{"compound": "WSSe", "space_group": "R3m", "system": "+0.5% equibiaxial strain in (0001)", "experiment": "WSSe (P3m1): highest zone-centre phonon 422 cm⁻¹ (film, 1 layer, 10 K, Raman)", "method": "GFN1-xTB (tight binding)", "remark": "doubtful: it relaxed to a cell whose proportions differ from the given one's by over 8%; without LO-TO splitting", "highest Γ-point phonon frequency [cm^-1]": 416}